Calculated properties

compound; space group; system; theory; remark; calculated Eg [eV]; experimental value
Sr2YAgTe4; P2/m; -; DD-RSH-CAM; -; 1.4; -
CuSbSe2; Pnma; on the lattice of CuSbS2; DFT (PBEsol); doubtful: the gap is so narrow that the bands may be crossed or inverted; 0.1; CuSbSe2 (orthorhombic, Pnma): optical gap 1.05 eV (single crystal, solvothermally grown)
ordered BiAsS0.5Te2.5; R3m; -; HSE06 hybrid DFT; -; 0.7; -
lithium metagermanate; P2_12_12_1; -; DSH; -; 7.6; Li2GeO3 (phase not stated): optical gap 6.0 eV (approximate value, photoluminescence)
CrRu2Ga; Fm-3m; -; r²SCAN+SOC; -; 0.0; -
V2Ru2Co3Pt; Fmmm; -; r2SCAN meta-GGA; -; 0.0; -
SnSi3CGe3; P3m1; -; sX-LDA; -; 0.0; -
Zr2CO; R-3m; 2 GPa; r²SCAN+rVV10; -; 0.0; -
PbZn5S4Te2; Cm; fixed HgZn5S4Te2 cell; r2SCAN meta-GGA; -; 1.6; -
ordered GeS0.5Se0.5Te; P3m1; -; HSE06+D3(BJ); -; 0.0; -
V4MgC2Sb; P-6m2; -; HSE06 hybrid DFT; -; 0.0; -
Na2CaPbBr6; R3; -; TASK; -; 5.5; -
TaVPt6; Cmmm; -; HSE06 hybrid DFT; -; 0.0; -
BaFBr; P4/nmm; on the lattice of SrFBr; MN15-L; -; 4.9; unstrained BaFBr (P4/nmm): band gap 8.3 eV (excitation spectrum threshold)
ordered Na0.5Li0.5HS; C2; -; DFT (PBEsol); -; 3.2; -
TaWRu4Ir2; C2/m; -; DFT (PBEsol); -; 0.0; -
WSSe; R3m; 2 GPa; LMBJ; -; 1.0; WSSe (R3m): optical gap 1.77 eV (film, 1 layer, 295 K, micro-photoluminescence peak)
Sc4NO3; Pm-3m; -; HSE12s+SOC; -; 0.0; -
B2PAs; P-4m2; -; DD-RSH-CAM; -; 1.8; -
TiPb2O6; P-31m; -; TM; -; 1.0; -
TiMn2Ga; Fm-3m; +2.4% biaxial strain in (001), no Poisson relaxation; MGGAC; doubtful; 0.0; -
CdI2-type hafnium disulphide; -; 2 GPa; HSE06+D3(BJ); -; 1.6; HfS2 (P-3m1) at ambient pressure: band gap 1.96 eV
hexagonal CsMgCl3; P63/mmc; -; GLLB-SC; -; 9.4; band gap 8.5 eV
infinite-layer SrCuO2; P4/mmm; +2.4% uniaxial strain along [110]; HSE06 hybrid DFT; -; 0.0; SrCuO2 (Cmcm): optical gap 1.42 eV (roughly, for light polarised along the Cu–O chains, at 300 K, by optical absorption and photoreflectance, on a single crystal)
CaHe2ZrF6; Fm-3m; -; DD-RSH-CAM; -; 14.4; -
Rb2CsKAg4Te4; C2/m; -; HSE06 hybrid DFT; -; 1.3; -
monoclinic aluminium niobate; -; -; HSE06 hybrid DFT; -; 5.1; -
zinc-blende AlP; F-43m; +3.6% uniaxial strain along [111]; DFT-LDA; -; 1.3; unstrained AlP (zinc blende, F-43m): band gap 2.43 eV (298 K)
chalcopyrite silver aluminium selenide; -; 1.5 GPa; HISS+SOC; -; 2.8; AgAlSe2 (I-42d) at ambient pressure: band gap 2.7 eV (powder, diffuse reflectance)
chalcopyrite zinc tin nitride; -; -; ωB97X; -; 5.9; -
indium(III) phosphide; P4_2/mnm; -; EV93; -; 1.3; InP (phase not stated): band gap 1.35 eV (p-type layer)
LN-type zinc metatitanate; -; under biaxial strain of -3% in the (0001) plane; HSE06 hybrid DFT; -; 4.5; unstrained ZnTiO3 (R-3): band gap 3.06 eV